DFT results

Q: What does MACE-MPA-0 (machine-learned potential) give for Pt$_{2}$AgIn$_{4}$ [R-3m]?
A: The E$_{form}$ is -0.36 eV atom⁻¹.

Task: estimate the DFT-r2SCAN result for Y$_{2}$CrPt$_{3}$Si$_{4}$ [P-4m2].
Answer: E$_{form}$ -1.05 eV atom⁻¹

Q: What does SevenNet-0 (machine-learned potential) give for Ti4FeCu3 [P4/mmm] (remark: doubtful: it relaxed to a cell whose proportions differ from the given one's by over 8%)?
A: The E$_{form}$ is -0.19 eV atom⁻¹.

Task: estimate the r²SCAN+rVV10 result for Ta4WTe10 [R3m].
Answer: E$_{form}$ -0.32 eV atom⁻¹

Task: estimate the MS-PBEl result for V2CTe [P63/mmc].
Answer: E$_{form}$ -0.29 eV atom⁻¹

Q: What does DFT-PBEsol give for MoRu$_{3}$Si$_{2}$ [P4/mmm]?
A: The E$_{form}$ is -0.51 eV atom⁻¹.

Q: What does rSCAN give for ε-Ti$_{2}$N (remark: doubtful: it includes the strain energy of another functional's geometry)?
A: The E$_{form}$ is -1.50 eV atom⁻¹.
Measurements on it find a formation enthalpy of -397.4 kJ/mol (handbook value quoted as experimental).

Q: What does SevenNet-0 (machine-learned potential) give for Hf$_{2}$CAs [P6$_{3}$/mmc]?
A: The E$_{form}$ is -1.04 eV atom⁻¹.

Q: What does DFT-PBEsol give for Ta2Nb4As3P3 [Cm]?
A: The E$_{form}$ is -0.88 eV atom⁻¹.

Q: What does vdW-DF-cx give for TaMoW$_{2}$Co$_{8}$ [P3m1] (remark: doubtful: it includes the strain energy of another functional's geometry)?
A: The E$_{form}$ is -0.11 eV atom⁻¹.

Task: estimate the DFT-r2SCAN result for MgZn3C4N8 [R-3m].
Answer: E$_{form}$ -0.29 eV atom⁻¹

Task: estimate the DFT-r2SCAN result for Ti4AlN4 [I4/m].
Answer: E$_{form}$ -1.57 eV atom⁻¹

Q: What does PET-OMat-S (machine-learned potential) give for Pt5NiAu4 [P4/mmm]?
A: The E$_{form}$ is 0.03 eV atom⁻¹.

Q: What does DFT-r2SCAN give for Co4Au5In [P4/mmm] (remark: doubtful: it relaxed to a cell whose proportions differ from the given one's by over 8%)?
A: The E$_{form}$ is 0.19 eV atom⁻¹.

Task: estimate the DFT-PBEsol result for Mg$_{2}$IrRhZn$_{4}$ [Amm2].
Answer: E$_{form}$ -0.22 eV atom⁻¹

Task: estimate the PET-OMat-S (machine-learned potential) result for HfTi$_{2}$Ta$_{2}$N$_{5}$ [R-3m].
Answer: E$_{form}$ -1.45 eV atom⁻¹

Q: What does TPSS give for Zr2IrNi3Si4 [P-4m2] (remark: doubtful: it includes the strain energy of another functional's geometry)?
A: The E$_{form}$ is -0.87 eV atom⁻¹.

Task: estimate the PET-OMat-S (machine-learned potential) result for ordered Mg$_{1.5}$Zn$_{0.5}$GaPN$_{4}$ [P1].
Answer: E$_{form}$ -0.76 eV atom⁻¹

Q: What does DFT-PBEsol give for Mg$_{3}$Al$_{2}$Se$_{6}$ [R3]?
A: The E$_{form}$ is -1.01 eV atom⁻¹.

Task: estimate the DFT-HSE06 result for ordered K$_{0.25}$Li$_{0.75}$HSe [P2].
Answer: E$_{form}$ -0.70 eV atom⁻¹

Q: What does DFT-HSE06 give for Fe$_{3}$Ni [Cmmm] (remark: doubtful: it includes the strain energy of another functional's geometry)?
A: The E$_{form}$ is 0.01 eV atom⁻¹.

Task: estimate the TPSS result for CdSn$_{4}$Se$_{5}$ [I4/mmm] (remark: doubtful: it includes the strain energy of another functional's geometry).
Answer: E$_{form}$ -0.49 eV atom⁻¹

Task: estimate the DFT-HSE06 result for WInO$_{4}$ [Cmmm] (remark: doubtful: it includes the strain energy of another functional's geometry).
Answer: E$_{form}$ -1.80 eV atom⁻¹

Task: estimate the SevenNet-l3i5 (machine-learned potential) result for MgP$_{2}$ [Cmce].
Answer: E$_{form}$ -0.37 eV atom⁻¹